{"formula": "Na3PSe3S", "sg": "R3m", "xc": "r2SCAN+rVV10", "E_form [eV atom⁻¹]": -0.94}
{"formula": "hexagonal NaTe", "sg": "P6_3/mmc", "xc": "r2SCAN meta-GGA", "E_form [eV atom⁻¹]": -0.84, "experiment": "NaTe (phase not stated): formation enthalpy -173.3 kJ/mol"}
{"formula": "BaSr2Ca", "sg": "Fm-3m", "xc": "r2SCAN meta-GGA", "E_form [eV atom⁻¹]": 0.01}
{"formula": "CdAl2SnP4", "sg": "I-42m", "xc": "r2SCAN meta-GGA", "E_form [eV atom⁻¹]": -0.45}
{"formula": "alpha-titanium nitride bromide", "xc": "rev-vdW-DF2", "E_form [eV atom⁻¹]": -1.49}
{"formula": "trigonal Lu2In4O9", "sg": "P-3c1", "xc": "r2SCAN meta-GGA", "E_form [eV atom⁻¹]": -2.48}
{"formula": "Sr2ZnMoN4", "sg": "I-4", "xc": "GGA-PBE", "E_form [eV atom⁻¹]": -0.61}
{"formula": "monoclinic SbBO3", "sg": "P2_1", "xc": "rev-vdW-DF2", "E_form [eV atom⁻¹]": -1.90}
{"formula": "BS", "sg": "I4/m", "xc": "r2SCAN+rVV10", "E_form [eV atom⁻¹]": -0.45}
{"formula": "fluorite-type manganese(II) fluoride", "xc": "r2SCAN+U", "E_form [eV atom⁻¹]": -2.93, "experiment": "MnF2 (P42/mnm): formation enthalpy -795 kJ/mol (single crystal, 298 K)"}
{"formula": "tetragonal BaSnTeS", "sg": "P4/nmm", "xc": "r2SCAN+rVV10", "E_form [eV atom⁻¹]": -1.31}
{"formula": "ThGe", "sg": "Fm-3m", "xc": "r2SCAN+rVV10", "E_form [eV atom⁻¹]": -0.90}
{"formula": "tetragonal zirconium silicon sulfide (ZrSiS)", "sg": "P4/nmm", "xc": "r2SCAN+rVV10", "E_form [eV atom⁻¹]": -1.40}
{"formula": "cristobalite-type phosphorus oxynitride", "sg": "I2_12_12_1", "xc": "r2SCAN+rVV10", "E_form [eV atom⁻¹]": -1.32, "experiment": "PON (alloy, I-42d): formation enthalpy -371.7 kJ/mol (298 K, high-temperature solution calorimetry in sodium molybdate melt)"}
{"formula": "rhombohedral KTa3Te6", "sg": "R-3", "xc": "optB86b-vdW", "E_form [eV atom⁻¹]": -0.39}
{"formula": "monoclinic tantalum diantimonide (TaSb2)", "sg": "C2/m", "xc": "r2SCAN meta-GGA", "E_form [eV atom⁻¹]": -0.18}